Calculations on zincblende CuO (-1.2% [110] uniaxial strain) with DFT (LDA) yield a volume of 10.6 Å^3/atom. When unstrained CuO (C2/c) is measured, the volume is 10.13 Å³/atom (diffraction). Calculations on HgS [P4₂/mnm] with DFT-r2SCAN yield a volume of 27.3 Å^3/atom. In experiments on HgS (F-43m), the volume is 25.05 Å³/atom (diffraction).